crystal & symmetry & system & measured & functional & result \\
\hline
Ti$_{2}$MoAl$_{5}$ & P4/mmm, no. 123 & - & - & r2SCAN & G$_{VRH}$ 72.61 GPa; Young's modulus (Voigt–Reuss–Hill average) 183.9 GPa; second-order elastic constant C$_{11}$ 183.0 GPa; second-order elastic constant C$_{12}$ 136.0 GPa; second-order elastic constant C$_{13}$ 81.87 GPa; second-order elastic constant C$_{33}$ 216.6 GPa \\
B3 aluminum monophosphide & - & under biaxial strain of -1.5% in the (001) plane & - & PBEsol & G$_{VRH}$ 45.71 GPa; Young's modulus (Voigt–Reuss–Hill average) 117.7 GPa; energy relative to the unstrained structure 3.765 meV/atom; ⟨σ$_{∥}$⟩ (tension positive) -1.990 GPa; ν$_{VRH}$ 0.287 \\
NaCl-type hafnium(IV) carbide & - & - & shear modulus = 195 GPa (B1 NaCl, 298 K), Young's modulus = 428 GPa (nanoindentation), C11 = 500 GPa (B1 NaCl, 298 K), C12 = 114 GPa (B1 NaCl, 298 K), C44 = 180 GPa (B1 NaCl, 298 K), Poisson's ratio = 0.17 (298 K) & PET-OMAD-S (machine-learned potential) & G$_{VRH}$ 160.0 GPa; Young's modulus (Voigt–Reuss–Hill average) 388.8 GPa; second-order elastic constant C$_{11}$ 513.5 GPa; second-order elastic constant C$_{12}$ 84.03 GPa; second-order elastic constant C$_{44}$ 131.2 GPa; ν$_{VRH}$ 0.215 \\
NiRu & P4/mmm, no. 123 & - & - & PET-OMAD-S (machine-learned potential) & G$_{VRH}$ 126.7 GPa; Young's modulus (Voigt–Reuss–Hill average) 329.0 GPa; second-order elastic constant C$_{11}$ 410.6 GPa; second-order elastic constant C$_{12}$ 216.0 GPa; second-order elastic constant C$_{13}$ 210.1 GPa; second-order elastic constant C$_{33}$ 364.4 GPa \\
Ba3CdF8 & Pm-3m & - & - & LDA & G$_{VRH}$ 26.46 GPa; Young's modulus (Voigt–Reuss–Hill average) 71.66 GPa; maximum zone-centre phonon frequency ω$_{max}$ of the modelled cell 349.4 1/cm; ν$_{VRH}$ 0.354; isotropic aggregate V$_{P}$ 4.608 km/s; polycrystalline transverse sound velocity 2.191 km/s \\
D022 titanium trialuminide & - & - & shear modulus = 93 GPa (tI8, polycrystal, average of single-crystal constants), Young's modulus = 215 GPa, C11 = 217.7 GPa (tetragonal, single crystal), C12 = 57.7 GPa (tetragonal, single crystal), C13 = 45.5 GPa (tetragonal, single crystal), C33 = 217.5 GPa (tetragonal, single crystal) & PET-OMAD-S (machine-learned potential) & G$_{VRH}$ 82.62 GPa; Young's modulus (Voigt–Reuss–Hill average) 194.5 GPa; second-order elastic constant C$_{11}$ 186.5 GPa; second-order elastic constant C$_{12}$ 79.38 GPa; second-order elastic constant C$_{13}$ 42.48 GPa; second-order elastic constant C$_{33}$ 202.2 GPa \\
AlBN2 & P3m1 & - & - & PBEsol & G$_{VRH}$ 141.5 GPa; Young's modulus (Voigt–Reuss–Hill average) 357.6 GPa; second-order elastic constant C$_{11}$ 434.0 GPa; second-order elastic constant C$_{12}$ 161.9 GPa; second-order elastic constant C$_{13}$ 114.5 GPa \\
ordered Mg$_{0.5}$Zn$_{0.5}$Se & R$\bar{3}$m, no. 166 & - & - & PBEsol & G$_{VRH}$ 35.13 GPa; Young's modulus (Voigt–Reuss–Hill average) 90.79 GPa; second-order elastic constant C$_{11}$ 123.9 GPa; second-order elastic constant C$_{12}$ 51.83 GPa; second-order elastic constant C$_{13}$ 42.88 GPa \\
Al4AsP3 & P-43m & - & - & PET-OMat-S (machine-learned potential) & G$_{VRH}$ 45.09 GPa; Young's modulus (Voigt–Reuss–Hill average) 113.6 GPa; maximum zone-centre phonon frequency ω$_{max}$ of the modelled cell 415.6 1/cm; mixing energy relative to AlP and AlAs in the F$\bar{4}$3m structure 4.913 meV/atom; ν$_{VRH}$ 0.260; Vickers hardness (empirical model) 6.808 GPa \\
ordered InSb$_{0.75}$As$_{0.25}$ & P$\bar{4}$3m, no. 215 & - & - & PBEsol & G$_{VRH}$ 20.30 GPa; Young's modulus (Voigt–Reuss–Hill average) 53.00 GPa; maximum zone-centre phonon frequency ω$_{max}$ of the modelled cell 191.0 1/cm; mixing energy relative to InAs and InSb in the F$\bar{4}$3m structure 14.84 meV/atom; ν$_{VRH}$ 0.305; Vickers hardness (empirical model) 3.066 GPa \\
strontiofluorite (strontium difluoride) & - & P = 12 GPa & SrF2 (Fm-3m) at ambient pressure: Young's modulus = 88 GPa (298 K), C11 = 124 GPa (single crystal); SrF2 (cubic, Fm-3m) at ambient pressure: shear modulus = 35 GPa (293 K, polycrystal average from single-crystal data); SrF2 (fluorite, Fm-3m) at ambient pressure: C12 = 43.05 GPa (single crystal, 300 K, ultrasonic), C44 = 31.28 GPa (single crystal, 300 K, ultrasonic) & PBEsol & G$_{VRH}$ 38.86 GPa; Young's modulus (Voigt–Reuss–Hill average) 105.7 GPa; second-order elastic constant C$_{11}$ 179.9 GPa; second-order elastic constant C$_{12}$ 98.30 GPa; second-order elastic constant C$_{44}$ 37.63 GPa \\
HfFeSi & Pnma & - & - & PET-OMAD-S (machine-learned potential) & G$_{VRH}$ 87.87 GPa; Young's modulus (Voigt–Reuss–Hill average) 226.5 GPa; ν$_{VRH}$ 0.289; isotropic aggregate V$_{P}$ 5.367 km/s; polycrystalline transverse sound velocity 2.925 km/s; θ$_{D}$ from elastic constants 401.7 K \\